Simulation summary

PBE0 run on Tl2Hg3S4 (space group C2/c, No. 15), on the r2SCAN+rVV10 structure finished: theoretical bandgap = 2.98 eV; vs observed: optical gap = 2.05 eV (at an unstated temperature)
HSEsol run on CdSiO3 (space group P2_1/c, No. 14) finished: theoretical bandgap = 4.42 eV; vs observed: band gap = 5.1 eV (powder, 10 K, synchrotron UV-VUV luminescence excitation edge)
hybrid DFT (HSE06) run on HgIn2Se4 (space group I-4) finished: theoretical bandgap = 1.50 eV; vs observed: band gap = 1.58 eV (experimental column of Table 2)
HSEsol run on K3B6O10Br (space group R3m, No. 160) finished: theoretical bandgap = 6.61 eV
hybrid DFT (HSE06) run on Tl-2212 (Tl2Ba2CaCu2O8) finished: theoretical bandgap = 1.30 eV
LC-ωPBE run on cubic Y2O3, on the r2SCAN structure finished: theoretical bandgap = 10.96 eV; vs observed: band gap = 5.6 eV (approximate value)
optB88-vdW run on layered LiCoO2 finished: theoretical bandgap = 1.17 eV
B3LYP run on Sb2O5 (space group C2/c, No. 15) finished: theoretical bandgap = 2.37 eV; vs observed: Sb2O5 (phase not stated): band gap = 3.0 eV (anodic passive film on the metal)
hybrid DFT (HSE06) run on karrooite (MgTi2O5) (space group Cmcm, No. 63) finished: theoretical bandgap = 4.54 eV; vs observed: band gap = 3.4 eV (pseudobrookite)
HSEsol run on orthorhombic NdGaO3 (remark: 4f levels left out) finished: theoretical bandgap = 5.84 eV; vs observed: band gap = 3.8 eV (single crystal)
r2SCANh run on Si, on the r2SCAN structure finished: theoretical bandgap = 1.20 eV; vs observed: band gap = 1.12 eV (diamond cubic, 300 K, absorptance spectroscopy with Tauc analysis)
r2SCANh run on wolframite-type MgWO4 (space group P2/c, No. 13) finished: theoretical bandgap = 4.70 eV; vs observed: band gap = 4.06 eV (wolframite, monoclinic)
HISS run on ZnSe, on the r2SCAN structure finished: theoretical bandgap = 2.86 eV; vs observed: band gap = 2.69 eV (direct)
r2SCAN0 run on monoclinic TlGaSe2 (space group C2/c) finished: theoretical bandgap = 2.88 eV; vs observed: band gap = 1.93 eV (indirect)
DFT (LDA) run on roquesite (CuInS2) finished: theoretical bandgap = 0.00 eV; vs observed: band gap = 1.53 eV (chalcopyrite)
B3LYP run on PbVO2(SeO3)F (space group Pbca, No. 61), on the r2SCAN structure finished: theoretical bandgap = 4.38 eV; vs observed: PbVO2(SeO3)F (orthorhombic): band gap = 2.69 eV
GLLB-SC run on anti-La2O3-type Mg3Sb2, on the r2SCAN+rVV10 structure finished: theoretical bandgap = 0.99 eV; vs observed: band gap = 0.82 eV (hexagonal)
hybrid DFT (HSE06) run on Sr5Nb4O15 (space group P-3c1, No. 165) finished: theoretical bandgap = 4.47 eV; vs observed: optical gap = 4.04 eV (at an unstated temperature, from the onset of diffuse reflectance, on a powder)
PBE0 run on chalcopyrite AgInSe2, on the r2SCAN+rVV10 structure finished: theoretical bandgap = 1.52 eV; vs observed: band gap = 1.24 eV (chalcopyrite)
vdW-DF2 run on matlockite-type PbBrF finished: theoretical bandgap = 2.43 eV
mBJ run on calciotantite (CaTa4O11), on the r2SCAN structure finished: theoretical bandgap = 5.06 eV; vs observed: band gap = 4.5 eV (optical transmission)
B3LYP run on TiOBr (space group Pmmn, No. 59), on the r2SCAN+U+rVV10 structure finished: theoretical bandgap = 2.37 eV; vs observed: band gap = 1.65 eV (bulk)
GLLB-SC run on BaCu2GeS4 (space group P3121), on the r2SCAN structure finished: theoretical bandgap = 2.36 eV; vs observed: band gap = 2.47 eV (powder)
PBE0 run on Tb4GaSbS9 (space group Aea2, No. 41) (remark: 4f levels left out) finished: theoretical bandgap = 3.82 eV; vs observed: band gap = 2.44 eV (orthorhombic)
LC-ωPBE run on rock-salt PbS, on the r2SCAN+rVV10 structure finished: theoretical bandgap = 4.66 eV; vs observed: band gap = 0.41 eV (powder, diffuse reflectance)
MS2 run on columbite CaNb2O6 finished: theoretical bandgap = 4.05 eV
G0W0@r2SCAN, plus r2SCAN's shift by spin-orbit coupling run on BaZnOS (space group Cmcm, No. 63), on the r2SCAN structure finished: theoretical bandgap = 3.98 eV; vs observed: band gap = 3.9 eV (powder, diffuse reflectance)
evGW0 run on monoclinic GeP (space group C2/m, No. 12), on the r2SCAN+rVV10 structure finished: theoretical bandgap = 1.27 eV; vs observed: band gap = 0.9 eV
DD-RSH-CAM with spin-orbit coupling run on SbSBr (space group Pnma, No. 62), on the r2SCAN+rVV10 structure finished: theoretical bandgap = 2.53 eV; vs observed: optical gap = 2.2 eV (approximate, light absorption)
DFT (r2SCAN) run on cubic perovskite BaTiO3 finished: theoretical bandgap = 2.11 eV; vs observed: band gap = 3.41 eV (thermal gap from high-temperature equilibrium conductivity (above 600 C), conductivity minimum vs PO2)
an optimally tuned hybrid with spin-orbit coupling run on AgBiP2S6 (space group P-1, No. 2), on the r2SCAN+rVV10 structure finished: theoretical bandgap = 1.81 eV; vs observed: band gap = 1.7 eV (powder, 295 K, diffuse reflectance)
HSE06 with spin-orbit coupling run on cubic Tl2O3, on the r2SCAN structure finished: theoretical bandgap = 0.22 eV; vs observed: band gap = 1.4 eV (degenerate n-type)